DFT results

When Ga₃PSe₃ (Pmn2₁, no. 31) is calculated with DFT-r2SCAN, the electron effective mass m* is 0.19 m_0. When Cs₃ZnI₅ (Pnma, no. 62) is calculated with r2SCAN+rVV10 shifted to the HSE06 gap, the RI (long-wavelength limit) is 1.85, the ion-clamped dielectric constant is 3.41, the n(589 nm) is 1.90, the birefringence in the long-wavelength limit is 0.020, the optical birefringence at 589 nm is 0.021 and the Abbe no. is 25. When Cs₂RbRh₃F₁₂ (R-3m, no. 166) is calculated with r2SCAN shifted to the HSE06 gap, the RI (long-wavelength limit) is 1.69, the ion-clamped dielectric constant is 2.85, the n(589 nm) is 1.73, the birefringence in the long-wavelength limit is 0.052, the optical birefringence at 589 nm is 0.090 and the Abbe no. is 17. When Rh₂WO₆ (P4₂/mnm, no. 136) is calculated with DFT-r2SCAN, the absorption cross section per unit volume of a small sphere in water from 400 to 700 nm is 13 μm²/μm³ and the absorption cross section per unit volume of a small sphere in water from 700 to 1350 nm is 1.0 μm²/μm³. When LaInS₂ (P6₃/mmc, no. 194) is calculated with r2SCAN+rVV10, the bulk-to-shear modulus ratio is 2.42, the vl is 3.82 km/s, the transverse sound velocity is 1.97 km/s, the mean acoustic wave velocity is 2.21 km/s, the Debye temperature is 215 K and the κ_min is 0.46 W/m-K. We ran DFT-r2SCAN on Sr₄YIn₅ (P4/mmm, no. 123) and found that its worst-axis ρ0λ is 27.2 ×10⁻¹⁶ Ω m². When (N₂H₆)(H₂PO₄)₂ (P2₁/c, no. 14) is calculated with r2SCAN+rVV10, the volume is 8 Å3/atom. As measured, it has a volume of 8.64 Å³/atom (diffraction). When SmB₂C₂ (P4/mbm, no. 127) is calculated with DFT-r2SCAN, the L* value is 56, the a* is 10, the b* is 4 and the C*ab is 11. We ran r2SCAN+rVV10 on BaSrAs₃ (Cmmm, no. 65) and found that its average imaginary part of the interband relative permittivity (800–2500 nm) is 15. When Nb₂Au (Fmmm, no. 69) is calculated with DFT-r2SCAN, the absorption cross section per unit volume of a small sphere in water from 400 to 700 nm is 13 μm²/μm³ and the absorption cross section per unit volume of a small sphere in water from 700 to 1350 nm is 3.5 μm²/μm³. When La3Ni4Sb4 (Immm) is calculated with DFT-r2SCAN, the worst-axis ρ0λ is 87.4 ×10⁻¹⁶ Ω m². We ran DFT-r2SCAN on VCo (Pm-3m, no. 221) and found that its modulus of elasticity in shear is 105 GPa, its Young modulus is 270 GPa, its ν is 0.29, its crystallographic density Dx is 7.57 g cm⁻³, its bulk modulus of elasticity is 210 GPa and its A^U is 0.17. When LaAl3H12 (R-3m) is calculated with DFT-r2SCAN, the mean Bader charge on lanthanum atoms is 1.87 e, the mean Bader charge on aluminum atoms is 2.34 e and the mean Bader charge on hydrogen atoms is -0.74 e. When Mg₅ZrPd₆ (Immm, no. 71) is calculated with DFT-r2SCAN, the average Bader volume of Mg is 5.6 Å3, the average Bader volume of Zr is 13.4 Å3 and the average Bader volume of Pd is 25.8 Å3. When TiV3O8 (Cc) is calculated with r2SCAN+U, the elastic tensor component C46 is -5.0 GPa. We ran DFT-r2SCAN on AgPaS₃ (Pmc2₁, no. 26) and found that its Ag 4d electron count per atom (filled states) is 9.8, its band center ε_4d − EF of occupied Ag states is -3.63 eV, its Pa 6d electron count per atom (filled states) is 2.7, its Pa 5f electron count per atom (filled states) is 1.7, its band center ε_5f − EF of occupied Pa states is -2.01 eV and its S 3p electron count per atom (filled states) is 4.4. When In₇Ga₂ (P-31m, no. 162) is calculated with DFT-r2SCAN, the density of states at the Fermi level is 0.40 per eV per atom. When Ta₂Ni₃Ge (P6₃/mmc, no. 194) is calculated with DFT-r2SCAN, the modulus of the nickel nuclear quadrupole coupling e²Qq/h is 2.36 MHz, the max. NQR freq. (Ni) is 1.27 MHz, the zz component of the Ge electric-field-gradient tensor in its principal axis system is -1.95 ×10²¹ V/m², the EFG asymmetry parameter η at the Ge site is 0.00, the modulus of the germanium nuclear quadrupole coupling e²Qq/h is 9.24 MHz and the max. NQR freq. (Ge) is 1.54 MHz. We ran DFT-r2SCAN on Sr₂Au₃Zn₄In (P-4m2, no. 115) and found that its mean Bader charge on strontium atoms is 1.43 e, its mean Bader charge on gold atoms is -1.12 e, its mean Bader charge on zinc atoms is 0.12 e and its mean Bader charge on indium atoms is 0.01 e. We ran DFT-r2SCAN on ZnIn₂F₄ (I4/mmm, no. 139) and found that its theoretical VBM–CBM gap is 2.9 eV. We ran DFT-r2SCAN on LuScO₃ (P6₃/mmc, no. 194) and found that its volume is 13 Å3/atom. We ran r2SCAN+rVV10 on K₃ZrSe₃ (C2/m, no. 12) and found that its electron effective mass m* is 0.57 m_0. We ran DFT-r2SCAN on SrCa2Mg9 (R-3m) and found that its spectral extent of optical hyperbolicity is 0.00 eV and its average imaginary part of the interband relative permittivity (800–2500 nm) is 40. When Sr₅Ca₂Zn (Pbam, no. 55) is calculated with DFT-r2SCAN, the crystallographic density Dx is 2.61 g cm⁻³. We ran r2SCAN+U shifted to the HSE06 gap on NaBa3FeO6 (R-3c) and found that its theoretical onset–gap separation (E_onset − E_gap) is 0.05 eV, its direct optical absorption onset E_onset at 10 μm⁻¹ is 2.76 eV, its direct-transition absorption coefficient α(589 nm) is 0.00 per μm and its η_max of an ideal 0.5 μm thick solar cell (direct transitions only) is 9.0 %. When Ti₅SiSb₃ (P6₃/mcm, no. 193) is calculated with DFT-r2SCAN, the bulk modulus K is 125 GPa. We ran r2SCAN+rVV10 on C₁₀H₄Ba₂O₉ (C2/c, no. 15) and found that its formation enthalpy is -1.2 eV per atom. We ran DFT-r2SCAN on Sc2CoSn2 (I41/amd) and found that its imaginary dielectric function ε2 (interband only) at 0.5 eV is 41, its imaginary dielectric function ε2 (interband only) at 0.75 eV is 13, its imaginary dielectric function ε2 (interband only) at 1 eV is 23, its imaginary dielectric function ε2 (interband only) at 1.25 eV is 32, its imaginary dielectric function ε2 (interband only) at 1.5 eV is 30 and its imaginary dielectric function ε2 (interband only) at 2 eV is 20. We ran DFT-r2SCAN on SmMnSi₂ (Cmcm, no. 63) and found that its zz component of the Mn electric-field-gradient tensor in its principal axis system is 0.95 ×10²¹ V/m², its EFG asymmetry parameter η at the Mn site is 0.36, its modulus of the manganese nuclear quadrupole coupling e²Qq/h is 7.59 MHz and its max. NQR freq. (Mn) is 2.22 MHz. We ran DFT-r2SCAN on KCdAu₃(CN)₆ (P312, no. 149) and found that its volume is 20 Å3/atom. When KCdAu3(CN)6 (P312) is measured, the volume is 19.53 Å³/atom (205 K, diffraction). We ran DFT-r2SCAN on MgPtSi₂ (P2₁/m, no. 11) and found that its DOS at EF with SOC is 0.28 per eV per atom and its spin-orbit-corrected cohesive energy E_coh is 4.51 eV per atom. We ran r2SCAN + SOC on RbNTeO3F4 (P-1) and found that its spin-splitting energy ΔE (VB) is 0.00 meV, its valence-band spin-splitting coefficient α is 0.00 eV Å, its conduction-electron spin splitting is 0.00 meV and its linear spin-splitting coefficient of the conduction band is 0.00 eV Å.